Simulation summary

Within r2SCAN, alpha-quartz beryllium fluoride (P3₁21) is found to have an electron effective mass m* of 0.63 mₑ.
Zn2SnGeO6 (C2/m) was studied in r2SCAN, where its electron effective mass m* equals 0.25 mₑ.
Mg₂TiSnO₆ (R3) (-3.6% (10-10) biaxial strain) was studied in LDA+U, where its electron effective mass m* equals 0.69 mₑ.
Hf₄S₇Se (Pm) was studied in PBE+D3(BJ) (remark: doubtful), where its electron effective mass m* equals 0.52 mₑ.
W₂SSe₃ (Pmn2₁) (-2.25% (001) biaxial strain) was studied in PBE+D3(BJ) (remark: doubtful), where its electron effective mass m* equals 0.40 mₑ.
Within RPBE, PbCd₂S₃ (Cc) (-3.6% uniaxial deformation along [010], cell otherwise fixed) is found to have an electron effective mass m* of 0.74 mₑ.
Within PBEsol, rock-salt SrO (Fm-3m) is found to have an electron effective mass m* of 0.50 mₑ. When it is measured, the electron mass is 0.77 m_e (polaron, Hall mobility).
A 2D slab of tungsten disulfide (WS₂) was studied in LDA (remark: doubtful), where its electron effective mass m* equals 0.31 mₑ.
Within PBE, rhombohedral cadmium metastannate is found to have an electron effective mass m* of 0.14 mₑ.
Within LDA, GeSn₂ZnO₄ (Imm2) (3 GPa) is found to have an electron effective mass m* of 0.33 mₑ.
LaYSc₂O₆ (Cm) was studied in LDA, where its electron effective mass m* equals 1.33 mₑ.
La₂WO₆ (I-42m) was studied in r2SCAN (remark: doubtful), where its electron effective mass m* equals 4.12 mₑ.
Within PBEsol, tetragonal strontium titanate (I4/mcm) is found to have an electron effective mass m* of 0.58 mₑ. Experimentally, it has an electron mass of 1.5 m_e (single crystal, quantum oscillations).
Within PBE, raspite-type lead tungstate (under uniaxial strain of -0.5% in the [100] direction) (remark: doubtful) is found to have an electron effective mass m* of 1.60 mₑ.
Cd4SbB3O10 (Cm) (-2% biaxial strain in the (010) plane) was studied in PBE, where its electron effective mass m* equals 0.95 mₑ.
In₂GaAlS₆ (P-6m2) was studied in PBEsol, where its electron effective mass m* equals 0.09 mₑ.
Cu₄InGa₃O₈ (P-3m1) (-2% (10-10) biaxial strain) was studied in PBEsol, where its electron effective mass m* equals 0.57 mₑ.
Sn₂Ge₂SeTe₃ (Cm) was studied in AM05, where its electron effective mass m* equals 0.22 mₑ.
Pb₂HfSnO₆ (I4mm) was studied in AM05, where its electron effective mass m* equals 0.31 mₑ.
Within PBE, TiO2(B) (C2/m) (-1% uniaxial strain along [010]) (remark: doubtful) is found to have an electron effective mass m* of 1.97 mₑ. Experiment gives unstrained TiO2 (anatase, I41/amd) an electron mass of 1 m_e (approximate).
Within PBE, KLiTa₂O₆ (R3) (under biaxial strain of +2.4% in the (0001) plane, other dimensions fixed) is found to have an electron effective mass m* of 0.82 mₑ.
Within r2SCAN, ScZnInO₄ (R3m) (under biaxial strain of +2.25% in the (11-20) plane, other dimensions fixed) is found to have an electron effective mass m* of 0.28 mₑ.
Within r2SCAN, HfSnS₄ (Cm) is found to have an electron effective mass m* of 0.43 mₑ.
CdHfSi₂O₇ (C2) (under biaxial strain of -2.4% in the (100) plane, other dimensions fixed) was studied in PBEsol, where its electron effective mass m* equals 0.48 mₑ.
K₄LiF₅ (R-3m) was studied in PBEsol, where its electron effective mass m* equals 0.56 mₑ.
ZnAl2ZrN4 (Pm) (at 3 GPa) was studied in PBEsol, where its electron effective mass m* equals 0.36 mₑ.
Within PBE, ScAl₃N₄ (Cm) (-1% (100) biaxial strain) is found to have an electron effective mass m* of 0.33 mₑ.
Cu2ScGaO4 (P-3m1) was studied in PBEsol, where its electron effective mass m* equals 0.47 mₑ.
W₃MoSe₈ (P-6m2) (under uniaxial strain of +3% in the [11-20] direction) was studied in LDA (remark: doubtful), where its electron effective mass m* equals 0.59 mₑ.
Within PBEsol, Ag4SrSe2I2 (P4/mmm) is found to have an electron effective mass m* of 0.51 mₑ.
WMo3O12 (Pm) was studied in rev-vdW-DF2, where its electron effective mass m* equals 0.89 mₑ.
Within MS2, TaNb2AsO10 (Pm) is found to have an electron effective mass m* of 0.99 mₑ.